DFT results

Experiment gives RbZn4As3 (P4/mmm) a = 4.171, c = 10.355 Å (200 K, diffraction).
Q: What does r²SCAN give for rubidium zinc arsenide (RbZn₄As₃) (P4/mmm)?
A: The lattice parameter along the a axis is 4.150 Å and the unit-cell parameter c is 10.40 Å.

Q: What does PBE+D3(BJ) give for lithium scandium sulfide (LiScS₂) (P3m1)?
A: The lattice parameter along the a axis is 3.922 Å and the unit-cell parameter c is 18.30 Å.

In the lab, InSe (R3m) shows a = 4.02, c = 25.05 Å (rhombohedral) and a density of 5.59 g/cm³ (rhombohedral).
Q: What does r2SCAN+D3(BJ) give for gamma-InSe?
A: The lattice parameter along the a axis is 4.023 Å, the unit-cell parameter c is 25.31 Å, the D_calc is 5.441 g/cm^3, the mean nearest-neighbour distance is 2.645 Å and the average layer-to-layer distance is 8.438 Å.

Task: estimate the GGA-PBEsol result for gallium aluminum oxide (GaAl₃O₆) (R3).
Answer: lattice parameter along the a axis 4.832 Å and unit-cell parameter c 13.12 Å

Q: What does r²SCAN give for a Cl_O center (next to 4 Zn) in magnesium zinc oxide (MgZn₅O₆) (P2) (site fraction 1/12)?
A: The lattice parameter along the a axis is 4.649 Å, the b-axis lattice constant is 4.654 Å, the unit-cell parameter c is 7.352 Å, the mean dopant–neighbour distance over the 4 closest atoms is 2.377 Å and the relative variation of the volume per atom is 5.971 %.

Task: estimate the GGA-PBEsol result for a P_Si center in Si-I (site fraction 1/32).
Answer: lattice parameter along the a axis 5.420 Å, mean dopant–neighbour distance over the 4 closest atoms 2.331 Å and relative variation of the volume per atom -0.871 %

Q: What does GGA-PBEsol give for a N_O center in Bi₂O₂S (I4/mmm) (site fraction 1/10)?
A: The lattice parameter along the a axis is 3.833 Å, the unit-cell parameter c is 11.94 Å, the mean dopant–neighbour distance over the 4 closest atoms is 2.242 Å and the relative variation of the volume per atom is 0.595 %.

Q: What does GGA-PBEsol give for RuTeSe (Pmn21)?
A: The lattice parameter along the a axis is 3.893 Å, the b-axis lattice constant is 6.163 Å, the unit-cell parameter c is 5.057 Å, the D_calc is 8.421 g/cm^3, the mean nearest-neighbour distance is 2.500 Å and the minimum nearest-neighbour distance is 2.463 Å.

Experiment gives KNiP3O9 (R3) a = 10.09, c = 6.975 Å.
Q: What does GGA-PBE give for KNiP₃O₉ (R3)?
A: The lattice parameter along the a axis is 10.20 Å and the unit-cell parameter c is 7.086 Å.

Q: What does GGA-PBEsol give for Rh3Si2 (P-3m1) (under -1% of biaxial strain in the (0001) plane)?
A: The lattice parameter along the a axis is 3.918 Å and the unit-cell parameter c is 5.101 Å.

Q: What does GGA-PBEsol give for AlTaO4 (P2/c)?
A: The lattice parameter along the a axis is 4.530 Å, the b-axis lattice constant is 5.455 Å and the unit-cell parameter c is 4.888 Å.

Q: What does GGA-PBE give for In substituting for Mg in Mg8SiGe3 (Pm-3m) (1 in 16)?
A: The lattice parameter along the a axis is 6.421 Å, the mean dopant–neighbour distance over the 4 closest atoms is 2.820 Å and the relative variation of the volume per atom is 1.137 %.

Task: estimate the rVV10 result for SnGe₄STe₄ (Cm).
Answer: lattice parameter along the a axis 7.358 Å, b-axis lattice constant 4.254 Å and unit-cell parameter c 18.55 Å

Q: What does r²SCAN give for hafnium nickel antimonide (HfNi₂Sb) (P6₃/mmc)?
A: The lattice parameter along the a axis is 4.174 Å and the unit-cell parameter c is 8.224 Å.

Task: estimate the GGA-PBE result for magnesium cadmium zinc oxide (MgCdZn₂O₄) (P3m1).
Answer: lattice parameter along the a axis 3.359 Å and unit-cell parameter c 21.98 Å

Task: estimate the r²SCAN result for Sc substituting for Zr in ZrAg (R-3m) (1 in 16).
Answer: lattice parameter along the a axis 3.015 Å, unit-cell parameter c 15.28 Å, mean dopant–neighbour distance over the 12 closest atoms 3.067 Å and relative variation of the volume per atom 0.313 %